CuAuGaAlTe4 in I-4, temperature: 900, bands: hse06, carriers: holes, doping: 19 / AMSET without the carriers' screening of phonons (r2SCAN's bands fitted to HSE06's, with spin-orbit coupling) / μ$_h$ (AMSET, 900 K) 40 cm² V⁻¹ s⁻¹ / μ$_h$ (AMSET, 900 K, second-best axis) 38 cm² V⁻¹ s⁻¹ / relative contribution of polar optical phonons to hole scattering in the pure crystal at 900 K 90 % / hole POP scattering rate at 900 K (undoped crystal) 72.8 per ps / hole mobility at p = 10¹⁹ cm⁻³ and 900 K (AMSET) 34 cm² V⁻¹ s⁻¹ / AMSET-predicted p-type electrical conductivity at a carrier density of 10¹⁹ cm⁻³ and T = 900 K 55 S/cm
CuTi2BSe2 in P3m1, spin-orbit: if heavy / anisotropic Eliashberg theory in r2SCAN / r2SCAN superconducting critical temperature from the anisotropic Eliashberg equations with any spin–orbit coupling (SOC) correction applied 0.0 K
ScHf2VMo2C6 in R-3m / r²SCAN / mean atomic volume 11.0 Å³/atom
AlSnF5 in C2/m / r²SCAN / enthalpy of formation -3.22 eV atom⁻¹
Co2O3 in R-3c, temperature: 300 / r2SCAN+U / largest eigenvalue of κ$_{lat}$ (r2SCAN+U, phonon BTE, T = 300 K) 115.58 W m-1 K-1 / average κ$_L$ at 300 K without isotope scattering (r2SCAN+U, phonon BTE) 103.15 W m-1 K-1 / four-phonon contribution to the total scattering rate of heat-carrying phonons at 300 K (BTE, r2SCAN+U) 1.2 % / phonon mean free path at 50% cumulative lattice thermal conductivity at 300 K (BTE, r2SCAN+U) 162.2 nm / lattice thermal conductivity along the a axis at 300 K from the Boltzmann transport equation with r2SCAN+U 96.74 W m-1 K-1 / b-axis κ$_L$ at 300 K from the phonon BTE with r2SCAN+U 96.74 W m-1 K-1
MgFeTi$_4$O$_{10}$ in Amm2 / r2SCAN+U / G 72 GPa / Young's modulus of elasticity 191 GPa
Sc$_3$TaB$_6$ in Amm2 / r²SCAN / net magnetization 0.00 μB per atom
ordered Mg$_{0.5}$Hg$_{0.25}$Zn$_{0.25}$Te in I$\bar{4}$, bands: hse06, direction: fastest, kelvin: 300, field: 100, length: 50 / ensemble Monte Carlo (on r2SCAN's valleys corrected by HSE06) / electron ⟨v⟩ over the first 50 nm travelled at F = 100 kV/cm 2.30 10⁷ cm/s / electron mobility parallel to the electric field (Monte Carlo) 580 cm² V⁻¹ s⁻¹
NbMo$_2$Tc$_3$ in P$\bar{3}$m1, (01$\bar{1}$2) surface plane / r2SCAN+rVV10 / surface energy 3.31 J/m2
GaGeSi$_3$As in P2$_1$2$_1$2$_1$ / r2SCANh (remark: without LO-TO splitting) / maximum zone-center phonon frequency (no LO-TO splitting) 493 cm-1
chalcopyrite BeSnP$_2$ / HSE06 / computed smallest direct band-gap energy E$_g$,dir 1.76 eV
HfVF$_6$ in Fm$\bar{3}$m / r²SCAN / mean atomic volume 16.7 Å³/atom [measured: volume = 16.25 Å³/atom (diffraction)]